Calculated properties

## PbNi₂Lu₄Ge₄(001) slab in C2/m, #12, non-spin-polarized
DFT-r2SCAN results
remark: perhaps lowered by a distortion
surface formation energy: 1.20 J/m^2

## RhAsSe in P213, (201) surface
DFT-r2SCAN results
surface formation energy: 1.39 J/m^2

## Mo₁₇CrN₃₆ in R3m, #160
DFT-r2SCAN results
cell volume per atom: 9.4 Å³/atom

## Ti₂Zn₃O₇(110) slab in Cmc2₁, #36
DFT-r2SCAN results
surface formation energy: 1.05 J/m^2

## Zr₄C₃ in C2/m, #12, Ta at infinite dilution
DFT-r2SCAN results
dissolution energy of tantalum: -0.02 eV
solution enthalpy ΔH_sol of Ta at the solid solubility limit: 0.08 eV
Ta solute misfit volume ΔV: -4.2 Å3

## RuCr₇Nd₈O₂₄ in P-1, #2
r²SCAN+U results
cell volume per atom: 11.7 Å³/atom

## CuHfSi₂ in P4/nmm, #129
r²SCAN+rVV10 results
shear modulus of elasticity: 96 GPa
Young's modulus: 237 GPa

## RhIn₁₅Te₈S₁₆ in Cm, #8
HSEsol results
highest magnetic moment on any atom: 0.88 μB
μ_0M_s: 0.02 T

## SnGa₂Te₄ in I-4, #82
r²SCAN+rVV10 results
cell volume per atom: 32.4 Å³/atom

## antifluorite Be₂C
the study of doping limits (r²SCAN, against HSE06's band edges) results
E_CBM − E_pin for n-type doping: 0.36 eV
p-type pinning level E_pin − E_VBM: -0.74 eV

## ZrCu4Ag in F-43m
r²SCAN+rVV10 results
incompressibility: 158 GPa

## SnAu₄Ag in C2, #5
DFT-r2SCAN results
cell volume per atom: 18.4 Å³/atom

## 24R-SiC in R3m, #160
DFT-r2SCAN results
cell volume per atom: 10.3 Å³/atom
measured: volume 10.37 Å³/atom (24-layer polytype, diffraction)

## wolframite-type NbScO₄, Nb-site In
r²SCAN, against HSE06's band edges results
trap depth of the deepest defect level, relative to the nearest band edge: 1.44 eV

## Al₂Se₃ in P-3m1, #164
r²SCAN+rVV10 results
incompressibility: 40 GPa

## PtNiSi₂ in Pmc2₁, #26
DFT-r2SCAN results
magnetic moment per atom: 0.00 μB per atom

## Zr₃Te₄S₂ in P3m1, #156
HSE06+D3 results
enthalpy of formation: -1.27 eV atom⁻¹

## Y₄Se₃S₂(31-2) slab in C2/m, #12
DFT-PBEsol results
surface formation energy: 0.54 J/m^2

## Zr5Si4 in P41212, dilute Pd solute
DFT-r2SCAN results
dissolution energy of palladium: -0.03 eV
solution enthalpy ΔH_sol of Pd at the solid solubility limit: 1.14 eV
Pd solute misfit volume ΔV: -8.5 Å3

## alpha-VNaO₃
TASK results
computed E_g^dir − E_g (TASK): 0.02 eV

## Mn₁₆Si₁₅O₄₈P in P1, #1
r²SCAN+U results
remark: the magnetic order is undecided
highest magnetic moment on any atom: 4.24 μB
μ_0M_s: 0.00 T
magnitude of the spin polarisation of the Fermi-level density of states: 2 %
min(E_non-FM) − E_FM: -13 meV per magnetic atom

## U₈Ge₂₃ in P4/mmm, #123, non-spin-polarized
DFT-r2SCAN results
density: 10.21 g/cm3
E_coh: 4.53 eV atom⁻¹
density of states at the Fermi level: 0.892 per eV per atom

## Ga₂CoFe₅ in P-4m2, #115
DFT-r2SCAN results
enthalpy of formation: -0.10 eV atom⁻¹

## InAgTeSe(101) slab in I2₁2₁2₁, #24
r²SCAN+rVV10 results
surface formation energy: 0.43 J/m^2

## Sc₆BiS₄ in Cmcm, #63
r²SCAN+rVV10 results
elongation of the equilibrium crystal shape: 1.25
flatness of the crystal's equilibrium form: 1.065
proportion of the equilibrium particle surface occupied by the dominant facet type: 56 %
weighted surface energy of the Wulff shape: 1.00 J/m^2
5 nm particle formation energy: -1.577 eV atom⁻¹
Wulff crystal sphericity: 0.88

## ZnHg₇Cs₁₆I₈Br₂₄ in Cm, #8
HSEsol results
computed band-gap energy (incl. SOC): 3.39 eV
density: 4.56 g/cm3
formation energy with respect to competing phases: 7 meV/atom

## Lu2PtSi2 in C2/m
DFT-r2SCAN results
shear modulus of elasticity: 66 GPa
Young's modulus: 168 GPa

## AgTmTe₂ in P-42₁m, #113
DFT-r2SCAN results
cell volume per atom: 28.9 Å³/atom

## Cd₃Hg in P6₃/mmc, #194
r²SCAN, for its lowest face results
γ_s: 0.28 J/m^2
workfunction ϕ: 3.85 eV

## ZnMn₂N(001) slab in Cmcm, #63
DFT-r2SCAN results
adsorption energy of the undissociated H₂O molecule with the r²SCAN meta-GGA: -0.45 eV

## InSb(100) slab in P4/nmm, #129
r²SCAN+rVV10 results
work function Φ: 4.29 eV
measured: InSb (zinc blende, F-43m): work function 4.77 eV

## CrSr₂O₄ in I4/mmm, #139
r²SCAN+U results
highest magnetic moment on any atom: 1.64 μB
μ_0M_s: 0.00 T
min(E_non-FM) − E_FM: -35 meV per magnetic atom